DFT results

[HSEsol] orthorhombic distrontium silicide (Pnma): volume = 32 Å³/atom; vs observed: volume 33.35 Å³/atom (diffraction)
[r²SCAN] Fe3Ir (P4/mmm): volume = 13 Å³/atom
[r²SCAN] orthorhombic CsZnPO4 (caesium zinc phosphate) (Pna21): volume = 17 Å³/atom; vs observed: volume 16.83 Å³/atom (diffraction)
[r²SCAN] monoclinic CaHf4O9 (C2/m): volume = 12 Å³/atom